Computed values

Sn2BiAuCu [P3m1, #156] | AM05 | density of states within about 0.2 eV of the Fermi energy 0.448 states/eV per atom
AlB2N3 [C2/m, #12], under 1.5 GPa pressure | vdW-DF | electron effective mass 0.68 m0
1T-ZrSe2 [P-3m1], at 0.5 GPa | rVV10 | calculated band gap 0.16 eV [experiment: ZrSe2 (1T, P-3m1) at ambient pressure: band gap = 1.1 eV]
Sn3Ge4Si3 [Imm2, #44] | DFT-PBEsol | V/N 25.2 Å³ per atom
HfPd9Ga2 [P4/mmm] | DFT (LDA) | density of states within about 0.4 eV of the Fermi energy 0.587 states/eV per atom
beta-BBO (BaB2O4), [0001] axis strained by +2%, remaining dimensions unchanged | DFT-r2SCAN | static dielectric constant κ 7.9 [experiment: unstrained BaB2O4 (β, R3c): static permittivity = 8.1 (single crystal, along c, unclamped (constant stress))]
ZnSb2O6 [C2/m, #12], under 10 GPa pressure | DFT-HSE06 | distance from zinc to the furthest atom in its first coordination sphere 1.940 Å | volumetric change -7.349 %
RhRu5 [C2/m, #12], (001) in-plane biaxial strain of +2.4% | DFT-r2SCAN (remark: doubtful) | energy relative to the unstrained structure 28.05 meV per atom
CdMgS2 [P3m1, #156], (10-10) in-plane biaxial strain of +1% | DFT-PBEsol | harmonic mean of the directional hole effective masses 0.506 m0 | energy relative to the unstrained structure 1.095 meV per atom | mean in-plane stress (negative in compression) 0.778 GPa
C34H44 [P-1, #2], under 1 GPa pressure | r²SCAN+D3(BJ) | V/N 7.6 Å³ per atom [experiment: C34H44 (P-1) at ambient pressure: volume = 8.63 Å³/atom (223 K, diffraction)]
FeYB [P4/nmm, #129], (001) in-plane biaxial strain of +1% | r²SCAN+rVV10 (remark: doubtful: it relaxed to a cell whose proportions differ from the given one's by over 8%) | V/N 15.9 Å³ per atom
Ge2SSe [Pmn2_1, #31], (010) in-plane biaxial strain of +0.8% | GW (G0W0 from PBE) | calculated E_g (direct) 1.571 eV [experiment: unstrained Ge2SSe (alloy, Pnma): smallest direct gap = 1.38 eV (polarised absorption and photoreflectance)]
Ta2Se3 [P21/m] | OFR2 | calculated band gap 0.00 eV
Pd4La2P3 [I-4m2, #119] | vdW-DF3-opt2 | calculated band gap 0.00 eV
MnMg7O8 [P4/mmm, #123], +1% uniaxial strain parallel to [110] | TASK | lowest photon energy hν with α ≥ 10 μm⁻¹ 7.077 eV | reflectivity at 589 nm 5.870 % | index of refraction at 589 nm 1.639 | extinction coefficient at 589 nm 0.000 | index of refraction at 193 nm 1.819 | extinction coefficient at 193 nm 0.060
Na2Zn2GeSn [P-6m2] | DFT-HSE06 | density of states within about 0.2 eV of the Fermi energy 0.241 states/eV per atom